Formula, Space group, System, Functional, Remark, Result, measured
Sm3Mg2In, P4/mmm, -, r²SCAN, -, volume 28.4 Å³ per atom, -
Al2Si2O7, P21/c, -, HSE06, -, computed band gap 7.08 eV, -
Ca2LaRuO6, "Pc, No. 7", -, time-dependent r2SCAN, -, main peak of electron energy loss by TDDFT 36.0 eV, -
AlTi2O5, "Cmcm, No. 63", -, r2SCANh, -, magnetic moment 0.00 μB per atom, -
Hf6O, R-3, -, "the bands' velocities (r2SCAN, with PBEsol's spin-orbit correction)", -, plasma energy in r2SCAN 2.02 eV, -
Ba2Sc2O5, Pbam, -, r²SCAN, -, bulk modulus 108 GPa, -
CNAS (Ca3Al3NbSi2O14), -, -, "r2SCAN, from the elastic constants", -, longitudinal sound speed of a polycrystal 7.18 km/s; shear sound speed of a polycrystal 3.80 km/s; Debye temperature from the elastic constants 552 K, -
Al10Si2O19, "Pm, No. 6", -, DD-RSH-CAM, -, computed excess of the least direct gap over the band gap by DD-RSH-CAM 0.01 eV, -
Sr3Cu4As4, P-3m1, "gap: HSE06, wavelength: 248, period: 100, width: 30, height: 150", an index that was given by hand, with an index that was given by hand, wire-grid extinction ratio at 248 nm 24.2 dB; wire-grid transmittance at 248 nm 45 %; film's refractive index n at 248 nm 1.73; film's extinction coefficient k at 248 nm 2.06, -
Y3Cu3Sb4, I-43d, -, r²SCAN, -, volume 21.9 Å³ per atom, -
Rb6AlSb3, P21/m, (101) surface, r2SCAN+rVV10, -, surface energy 0.29 J/m², -
PrSmS3, Pnma, -, r2SCAN+rVV10, -, formation energy -2.43 eV per atom, -
spinel CoCr2O4, -, -, "HSE06, on the structure from r2SCAN+U, of the electrons alone, at long wavelengths", -, birefringence 0.000; refractive index 2.170, -
CdAl2O4, "R-3, No. 148", -, r2SCAN0, -, formation energy -2.77 eV per atom, "CdAl2O4 (Fd-3m): formation enthalpy -1917 kJ/mol (298 K, Kubaschewski's thermochemical tables)"
chalcopyrite TlCuSe2, -, -, r2SCAN+rVV10, -, volume 25.2 Å³ per atom, volume 24.81 Å³/atom (diffraction)
BaSe2S, "P21, No. 4", "temperature: 600, bands: hse06, doping: 19", "Boltzmann transport at a constant relaxation time (r2SCAN's bands fitted to HSE06's, with spin-orbit coupling)", -, Seebeck coefficient with 10¹⁹ electrons per cm³ at 600 K from the bands alone -403 μV/K; conductivity mass with 10¹⁹ electrons per cm³ at 600 K 0.82 mₑ; complexity factor with 10¹⁹ electrons per cm³ at 600 K 1.7; peak power factor with electrons at 600 K for 10 fs 26.8 μW/(cm K²); peak power factor with electrons at 600 K for 10 fs along the best axis 35.6 μW/(cm K²); ratio of the best axis's peak power factor with electrons at 600 K to the worst axis's at that doping 1.5, -
V2BC, "Cmcm, No. 63", -, r²SCAN, -, shear modulus 194 GPa; Young's modulus 473 GPa, -
ordered In1.5Al0.5O3, "R-3, No. 148", -, r²SCAN, -, magnetic moment 0.00 μB per atom, -
ordered Cd0.8Zn0.2S(11-20) slab, "R3m, No. 160", -, r²SCAN, -, surface energy 0.43 J/m², -
PdP4, P21/c, -, r²SCAN, -, magnetic moment 0.00 μB per atom, -
Ag2GaBO4, "I-4, No. 82", -, r²SCAN, -, magnetic moment 0.00 μB per atom, -
LiTlPbO4, "Imma, No. 74", -, HSE06, -, volume 14.2 Å³ per atom, -
η-carbide-type Ti3Cu3O, -, -, r²SCAN, -, density 6.68 g/cm³; energy above competing phases 4 meV/atom; cohesive energy 4.99 eV/atom; states at Fermi level 0.59 per eV per atom, -
Mg5CdS6, P31m, (11-21) surface, r²SCAN, -, surface energy 0.81 J/m², -
LaAsP4, "P21/m, No. 11", temperature: 300, Boltzmann equation in the hybrid HSE06, -, "mean lattice thermal conductivity at 300 K by the Boltzmann equation in HSE06 4.88 W/(m K); lattice thermal conductivity in its worst direction at 300 K by the Boltzmann equation in HSE06 2.72 W/(m K); ratio of the best direction's lattice thermal conductivity to the worst's at 300 K by the Boltzmann equation in HSE06 2.33; mean width of the phonons, as a share of their frequency, at 300 K by the Boltzmann equation in HSE06 1.00 %; share of the lattice thermal conductivity that is tunnelling between modes at 300 K by the Boltzmann equation in HSE06 1.68 %", -
thortveitite-type Cu2As2O7, -, -, "r2SCAN+U with independent particles and r2SCAN+U's gap, at 589 nm", -, "birefringence at 589 nm, if that lies below the direct gap 0.277; refractive index at 589 nm, if that lies below the direct gap 2.10", -
Zn2SiO4-II, -, -, "r2SCAN, of the electrons alone, at long wavelengths", -, birefringence 0.020; refractive index 1.794, "Zn2SiO4 (R-3): refractive index 1.72; Zn2SiO4 (phase not stated): size of the birefringence 0.009 (at 589 nm, biaxial form)"
Ga2AlN3, "Cmc21, No. 36", -, HSE06, -, computed least direct gap 4.04 eV, "Ga2AlN3 (alloy, P63mc): band gap 4.09 eV (film, photoluminescence peak)"
NaInS2, R-3m, -, r²SCAN, -, formation energy -1.11 eV per atom, -
LaMoO3, Pnma, temperature: 300, Boltzmann equation in r2SCAN+U, without scattering by spins, mean lattice thermal conductivity in r2SCAN+U at 300 K 5.19 W/(m K); lattice thermal conductivity in its worst direction at 300 K by the Boltzmann equation in r2SCAN+U 4.93 W/(m K); ratio of the best direction's lattice thermal conductivity to the worst's at 300 K by the Boltzmann equation in r2SCAN+U 1.09, -
CaCd2ZnSe4, "I-4, No. 82", -, r2SCAN+rVV10, -, bulk modulus 51 GPa, -
Sc2TiGeN2, "P63/mmc, No. 194", "double counting: following, bands: r2scan, kelvin: 600, wavelength: 5000", "r2SCAN+DMFT at 600 K with no U on the anions, paramagnetic, from the conductivity under 0.5 eV", -, plasma energy of the conductivity under 0.5 eV by DMFT 4.65 eV, -